gamma-CuI (F-43m) (at 1 GPa) was studied in DFT (LDA), where its bulk modulus equals 61 GPa. In experiments on CuI (F-43m), the bulk modulus is 36.6 GPa (powder, high-pressure neutron diffraction). Within MN12-L, ordered TaSi₀.₅Ge₀.₅ (Amm2, No. 38) is found to have a density of states within about 0.2 eV of the Fermi level of 0.580 states/eV per atom. Within rev-vdW-DF2, YRhAuCd (Pmmm) is found to have a density of states within about 0.2 eV of the Fermi level of 0.592 states/eV per atom and a mean Fermi velocity of 5.112 10⁵ m/s. TiSiC₂ (R3m, No. 160) (+0.5% strain applied along the [0001] axis) was studied in PET-OMat-S (machine-learned potential), where its volume equals 12.0 Å³/atom. Within HISS, BeMg₂Zn₂Te₅ (R3m, No. 160) is found to have an electron effective mass of 0.17 m_e. SrRhZn (P-6m2, No. 187) was studied in PET-OMat-S (machine-learned potential), where its bulk modulus equals 57 GPa. Sc₃SbGa₄O₁₂ (P2, No. 3) was studied in DFT (r2SCAN), where its hole mass (harmonic mean over directions) equals 1.756 m_e and its highest zone-centre vibration of the computed cell equals 773.2 cm⁻¹. B4SbAs3 (P-43m) was studied in hybrid DFT (HSE06) (remark: doubtful: it includes the strain energy of another functional's geometry), where its energy of mixing from BAs and BSb in the F-43m structure equals 55.53 meV/atom. Within AM05, CaRhNi (Imma, No. 74) (remark: doubtful: it includes the strain energy of another functional's geometry) is found to have a formation energy of -0.27 eV/atom. Within CHGNet 0.3.0 (machine-learned potential), TiAu₅ (Cmmm, No. 65) (at 10 GPa) (remark: without LO-TO splitting) is found to have a highest zone-center phonon of 176 cm-1. CuBiHfS4 (Imma) was studied in DFT-PBEsol, where its computed smallest direct gap equals 0.432 eV. Within hybrid DFT (HSE06), YTiS (P4/nmm, No. 129) is found to have a density of states within about 0.2 eV of the Fermi level of 0.235 states/eV per atom, a spin polarisation near the Fermi level of -19.83 %, a shear modulus (Hill average) of 61.71 GPa, a Young's modulus (Hill average) of 152.0 GPa, an elastic constant C11 of 164.6 GPa and an elastic constant C12 of 96.83 GPa. Sn₂SiS₂Se₄ (P3m1, No. 156) (at 1 GPa) was studied in rVV10 (remark: without LO-TO splitting), where its highest zone-center phonon equals 417 cm-1. Within DFT-PBEsol, TaPd2Pt (P4/mmm) is found to have a lowest optical phonon at the zone centre (negative if imaginary) of 107.4 cm⁻¹. AgGaSTe (I212121) was studied in DFT (r2SCAN) (remark: doubtful), where its hole mass (harmonic mean over directions) equals 0.586 m_e. Pd₂AuIn (P4/mmm, No. 123) was studied in SCAN+rVV10, where its volume equals 16.2 Å³/atom. TiPt₄Al₃ (P4/mmm, No. 123) was studied in DFT-PBEsol, where its bulk modulus equals 204 GPa. Nb2Ni3Co (R-3m) was studied in hybrid DFT (HSE06) (remark: without LO-TO splitting), where its highest zone-center phonon equals 398 cm-1. Within LDA (VWN), AuCuGa2O4 (P-6m2) is found to have a computed band gap of 0.24 eV. SrVF₆ (R-3m, No. 166) (ε_biax = -1% in the (11-20) plane) was studied in revTPSS, where its magnetic moment equals 0.12 μB/atom. SrBaAsCl (R3m, No. 160) was studied in DFT (r2SCAN), where its lowest optical phonon at the zone centre (negative if imaginary) equals 85.22 cm⁻¹, its mean lattice thermal conductivity at 300 K equals 1.215 W/(m K), its lattice thermal conductivity across the c axis at 300 K equals 1.467 W/(m K), its lattice thermal conductivity along the c axis at 300 K equals 0.711 W/(m K) and its mean lattice thermal conductivity at 300 K with a single isotope of each element equals 1.218 W/(m K). LaCoNiAs₂ (I-4m2, No. 119) was studied in hybrid DFT (HSE06) (remark: doubtful), where its elastic constant C44 equals 34.27 GPa, its Poisson's ratio (Hill average) equals 0.309, its longitudinal speed of sound in a polycrystal equals 4.481 km/s, its transverse speed of sound in a polycrystal equals 2.355 km/s and its elastic Debye temperature equals 300.6 K. CaPtF (R-3m) was studied in PET-MAD-S 1.6 (machine-learned potential) (remark: without LO-TO splitting), where its highest zone-center phonon equals 327 cm-1. V2Co3 (I4/mmm) (at 8 GPa) was studied in SevenNet-l3i5 (machine-learned potential), where its lowest optical phonon at the zone centre (negative if imaginary) equals 114.9 cm⁻¹.